crystal & symmetry & case & observed & theory & volume [A^3/atom] \\
\hline
YZnSn & P63/mmc & +0.5% biaxial strain in the (0001) plane & - & r2SCAN meta-GGA & 22.6 \\
AgBSe$_{2}$ & I$\bar{4}$2d & - & - & PET-OMat-S (machine-learned potential) & 19.5 \\
TaRh$_{3}$ & I4/mmm & - & TaRh3 (Pm-3m): volume 14.38 Å³/atom (diffraction) & r2SCAN meta-GGA & 14.5 \\
Hf$_{2}$Si$_{2}$CGe$_{3}$ & Cmm2 & - & - & r2SCAN meta-GGA & 18.4 \\
AlB2-type HfB$_{2}$ & - & +3% strain applied along the [1$\bar{1}$00] axis & unstrained HfB2 (P6/mmm): volume 9.90 Å³/atom (diffraction) & DFT (PBEsol) & 10.0 \\
NbCoCu4 & F-43m & -1.5% biaxial strain in the (001) plane & - & DFT (PBEsol) & 11.9 \\
V$_{5}$Se$_{4}$ & I4/m & - & - & DFT (PBEsol) & 15.4 \\
Fe2Co2Pt4Ni5 & Cm & - & - & r2SCAN meta-GGA & 12.5 \\
SeO$_{2}$ & Pmc2$_{1}$ & - & SeO2 (P42/mbc): volume 14.58 Å³/atom (139 K, diffraction) & HSE06+D3 & 14.8 \\
BaSrIn$_{4}$O$_{8}$ & Pm & pressure: 4 GPa & - & SevenNet-l3i5 (machine-learned potential) & 15.3 \\
Sc$_{3}$AlO & Pm$\bar{3}$m & (111) in-plane biaxial strain of +3% & - & DFT (PBEsol) & 17.1 \\
Li$_{2}$CaPbCl$_{6}$ & R3 & - & - & PET-OMAD-S (machine-learned potential) & 23.4 \\
Sc$_{2}$Pd$_{9}$Ga & P4/mmm & - & - & MACE-MPA-0 (machine-learned potential) & 16.0 \\
open-framework Si (Si24) & Cmcm & +0.8% strain applied along the [001] axis & unstrained Si (Fd-3m): volume 20.02 Å³/atom (300 K, diffraction) & r2SCAN meta-GGA & 21.8 \\
ScNbF8 & Amm2 & - & - & SevenNet-0 (machine-learned potential) & 13.1 \\
ZnTi2O4 & Fd-3m & +1% biaxial strain in the (111) plane & - & DFT (PBEsol) & 10.7 \\